As2GaIn (P3m1, No. 156), +0.8% (0001) biaxial strain by DFT-r2SCAN (remark: doubtful: the gap is so narrow that the bands may be crossed or inverted) → computed minimum direct energy gap 0.142 eV; vs experimental value: Ga0.5In0.5As (alloy, F-43m): band gap = 0.72 eV (polycrystal, 300 K, direct, n = 5e16 to 2.5e18 cm-3, photoconductivity)
NbSi8Ti4Zr3 (Pmm2, No. 25), (010) biaxial strain, ε_∥ = +2.4%, ε_⊥ = 0 by DFT-PBE → average nearest-neighbor distance 2.677 Å, minimum first-shell coordination distance d_min of Ti 2.626 Å, distance from titanium to the furthest atom in its first coordination sphere 3.069 Å
AsLiSe2 (Cc, No. 9) by GW (G0W0@PBEsol) → computed minimum direct energy gap 0.886 eV; vs experimental value: band gap = 1.11 eV (powder)
AgCu2Sn (Amm2, No. 38), -1% (100) biaxial strain by DFT-r2SCAN → computed E_g 0.00 eV
Pb4Se7Sn3 (R-3m, No. 166), ordering with R-3m symmetry, 14% of pairs unlike by DFT (LDA) → E_form -0.49 eV per atom
TiSiO4 (F-43m) by DFT-PBE → m_e* 3.82 mₑ
Ga3N8V3 (P-6, No. 174) by MACE-MPA-0 (machine-learned potential) → atomic volume 13.3 Å³ per atom
Ag5Ti2F13 (C2/m), +0.5% biaxial strain in the (001) plane by RPBE (remark: doubtful) → hole eff. mass (directional harmonic avg.) 4.275 mₑ
2H-CuInO2 by DFT-r2SCAN → softest optical mode frequency at q = 0 (negative if unstable) 37.33 cm^-1
tetragonal FLaO (P4/nmm, No. 129) by GW (G0W0@PBE) (remark: doubtful) → computed E_g 7.42 eV
GaInO7Zn4 (P6_3/mmc, No. 194), -1.2% (0001) biaxial strain by DFT-PBE → atomic volume 12.1 Å³ per atom
SrPd2Ge2 (I4/mmm) by DFT-PBE → atomic volume 20.5 Å³ per atom